Calculations on MnFe11Co4Pd2Ni2 in I4mm with BEEF-vdW yield a magnetic moment of 1.99 μB/atom.

With HSE06, we obtain for RbBiCl₆ in R-3m a volume of 35.6 Å³/atom.

With PET-MAD-S 1.6+D3(BJ) (machine-learned potential), we obtain for BClBrI in P2₁/m (-1% biaxial strain in the (010) plane) a volume of 31.2 Å³/atom.

With PBEsol, we obtain for Cs2YbBrCl3 in Cmme an electron effective mass of 0.39 m_e.

With HSE06+D3, we obtain for C₄H₄N₂O₃ in P-1 (at 1.5 GPa) a calculated band gap of 3.67 eV.

With RPA@r2SCAN, we obtain for PdAu₂ in Cmcm an energy relative to the I4/mmm order of -12.29 meV/atom.

Calculations on NbW₃S₅Te₃ in P3m1 (-1.5% biaxial strain in the (0001) plane) with LDA yield a calculated band gap of 0.00 eV.

Calculations on WPt2Al4 in R-3m with PBEsol yield an elastic Debye temperature of 353.8 K.

Calculations on PdNi₂CoIn₂ in Cmmm with PBEsol+SOC yield a density of states within about 0.2 eV of the Fermi level of 1.042 states/eV per atom, a largest spin moment on one atom of 2.085 μB and a largest orbital moment on one atom, in size of 0.249 μB.

Calculations on SmOCl in R-3m with PBEsol yield a density of states within about 0.2 eV of the Fermi level of 2.317 states/eV per atom, a spin polarisation near the Fermi level of 100 % and a largest spin moment on one atom of 5.017 μB.

With r2SCAN, we obtain for Sc₂C in P-3m1 (-1.5% biaxial strain in the (0001) plane) a strain normal to the (0001) plane of 0.278 %.

With r2SCAN, we obtain for MoPd3 in R-3m a lattice constant a of 2.767 Å, a lattice constant c of 27.10 Å, a density of 11.51 g/cm³ and a mean distance to the nearest neighbour of 2.734 Å.

Calculations on Na₃ScCl₆ in R-3 (on the lattice of Na3LuCl6) with PET-OMAD-S+D3(BJ) (machine-learned potential) yield an elastic constant C44 of 13.15 GPa, a Poisson's ratio (Hill average) of 0.288, a longitudinal speed of sound in a polycrystal of 3.991 km/s, a transverse speed of sound in a polycrystal of 2.178 km/s and an elastic Debye temperature of 249.4 K.

With PET-OMat-S (machine-learned potential), we obtain for BaMoSe₃ in P6₃/mmc a bulk modulus of 44 GPa.

Calculations on Ti3SiC in Cmcm with LDA yield a density of states within about 0.2 eV of the Fermi level of 0.588 states/eV per atom.

Calculations on B2 CaHg with PBEsol yield a density of states within about 0.2 eV of the Fermi level of 0.557 states/eV per atom, a mean Fermi velocity of 7.881 10⁵ m/s, a shear modulus (Hill average) of 23.38 GPa, a Young's modulus (Hill average) of 59.31 GPa, an elastic constant C11 of 62.62 GPa and an elastic constant C12 of 32.64 GPa.

With PET-OMat-S (machine-learned potential), we obtain for L10-ordered PtFe (remark: not the ground state) a formation energy of -0.23 eV/atom. Measurements on it find a formation enthalpy of -45.9 kJ/mol, or -0.238 eV per atom (give or take 0.02).

With PET-OMAD-S (machine-learned potential), we obtain for NaAlGeSe4 in I-4 (remark: without LO-TO splitting) a highest zone-center phonon of 371 cm-1.

Calculations on HfTiMo2Si8 in P2 with r2SCAN yield a mean distance from the Mo site to its 14 nearest neighbours of 2.838 Å.

With LDA, we obtain for Ca3ZnO in Pm-3m a formation energy of -1.42 eV/atom.

With LDA, we obtain for rutile TiO₂ a calculated smallest direct gap of 1.802 eV. Experiment gives it a smallest direct gap of 3.2 eV (rutile).

With MACE-MPA-0 (machine-learned potential), we obtain for HfTa₂VC₃ in R3m (+2% biaxial strain in the (0001) plane) an energy relative to the unstrained cell of 15.49 meV/atom and a mean in-plane stress, positive in tension of 10.01 GPa.

With PBEsol, we obtain for CaScMn₂Ge₂ in P-3m1 a density of states within about 0.2 eV of the Fermi level of 0.789 states/eV per atom, a spin polarisation near the Fermi level of -46.17 % and a largest spin moment on one atom of 2.930 μB.

Calculations on Nb₃WAl₂C₂ in P3m1 with WC yield a calculated band gap of 0.00 eV.